First-principles data

## CaAg<sub>3</sub>Ga<sub>2</sub> [P6/mmm], Ga-site Si (SiGa), 1/12 substitution
PBEsol+D3(BJ) results
density of states within about 0.4 eV of the Fermi level: 0.403 states/eV per atom

## Mn<sub>4</sub>Co<sub>5</sub>Ni [P4/mmm], Mn-site Fe (FeMn) (14-fold site), doped with 12.5% iron
DFT (r2SCAN) results
lattice constant a: 2.849 Å
lattice constant c: 14.14 Å
mean distance from the doped site to its 14 nearest neighbours: 2.625 Å
change in volume per atom: -0.141 %

## In<sub>3</sub>Al<sub>5</sub>PAs<sub>7</sub> [Pm], neutral Al-on-As antisite (AlAs) (site 7 of 7), 32-atom cell, μ<sub>i</sub> = μ<sub>i</sub>(pure element)
PET-OMat-S+D3(BJ) (machine-learned potential) results
formation energy: 3.08 eV

## TiNb<sub>4</sub>Mo<sub>5</sub> [P4/mmm]
r2SCAN+rVV10+SOC results
density of states within about 0.2 eV of the Fermi level: 0.832 states/eV per atom

## ordered In<sub>0.75</sub>Al<sub>0.25</sub>As [Amm2]
DD-PBE0 results
computed widest gap near the Fermi level: 0.532 eV
computed gap between filled and empty levels: 0.532 eV

## YGaI<sub>4</sub> [C2/m], 2D sheet, 3 ML
r2SCAN+rVV10 results
ionization energy: 5.37 eV

## La2Rh3Ge [R-3m], neutral La-on-Rh antisite, 24-atom cell
DFT (r2SCAN) results
mean outward shift of the defect site's first shell of neighbours: 0.124 Å
largest shift of a host atom: 0.261 Å

## AlB2-type molybdenum diboride
LDA (VWN) results
density of states within about 0.4 eV of the Fermi level: 0.501 states/eV per atom

## BiAs<sub>3</sub>S<sub>6</sub> [P2<sub>1</sub>/m], S-site Sb (SbS) (site 1 of 6), 1/24 substitution
rev-vdW-DF2 results
remark: doubtful: it includes the strain energy of another functional's geometry
substitution energy: 1.13 eV

## cesium hexafluoroplatinate(IV) (Cs<sub>2</sub>PtF<sub>6</sub>) [P-3m1], (11-20)-oriented surface, 9.3 Å thick layer
DFT (PBEsol) results
electron affinity: 3.98 eV

## WMoSTe<sub>3</sub> [Pm]
PBEsol+DMFT results
largest lasting moment of a d shell in the paramagnet: 0.000 μB
largest instantaneous moment of a d shell: 1.757 μB

## YAlSn2 [P4/mmm], neutral Sn vacancy, 32-atom cell
DFT (r2SCAN) results
mean outward shift of the defect site's first shell of neighbours: -0.043 Å
largest shift of a host atom: 0.177 Å

## Mg3Pt12Bi [P4/mmm], neutral Pt vacancy (site 1 of 5), 32-atom cell, from the pure elements
DFT (PBEsol) results
formation energy: 2.24 eV

## BeHgZn3Te5 [Imm2]
hybrid DFT (HSE06) results
computed smallest direct gap: 1.787 eV

## Mn<sub>2</sub>Ge (10-10) surface [P6<sub>3</sub>/mmc], 3.6 Å thick layer
HISS results
computed band gap: 0.00 eV

## ordered Cs<sub>0.5</sub>Rb<sub>0.5</sub>S [Imm2], neutral Rb monovacancy (VRb), periodic cell with 32 atoms
DFT (r2SCAN) results
net spin moment of the cell: 0.994 μB
largest spin moment on one atom: 0.072 μB

## ZrTi<sub>2</sub>WN<sub>2</sub> [Amm2]
PET-OMAD-S (machine-learned potential) results
formation energy: -1.19 eV per atom

## MgY<sub>2</sub>GeO<sub>6</sub> [R-3]
DFT (r2SCAN) results
computed smallest direct gap: 5.778 eV

## Hg3ZnS4, (010) film, about 8 Å thick (on the ordered crystal's own axes), with Se for the outermost S
DFT (r2SCAN) results
ionization energy: 5.67 eV

## Sr<sub>3</sub>Si<sub>2</sub>As<sub>4</sub> (001) surface [C2/c], 9.3 Å thick layer
hybrid DFT (HSE06) results
computed smallest direct gap: 1.738 eV

## skippenite (Bi2Se2Te) [R-3m], Lu substituting for Bi, 25% Lu
HISS+SOC results
computed widest gap near the Fermi level: 0.649 eV
computed gap between filled and empty levels: 0.649 eV
lab value: undoped Bi2Se2Te (alloy, R-3m): band gap = 0.25 eV (ARPES at 10-80 K)

## ZnIn<sub>2</sub>GeN<sub>4</sub> [I-42m]
PET-OMAD-S (machine-learned potential) results
formation energy: -0.14 eV per atom

## Na<sub>2</sub>Li<sub>2</sub>ZrSO<sub>3</sub> [Cm]
DFT (r2SCAN) results
computed band gap: 2.22 eV

## Ni7Ag2 [P-31m], neutral Ni-on-Ag antisite, 27-atom cell
BEEF-vdW results
density of states within about 0.4 eV of the Fermi level: 1.505 states/eV per atom
spin polarisation near the Fermi level: -68.53 %
net spin moment of the cell: 12.57 μB
largest spin moment on one atom: 0.643 μB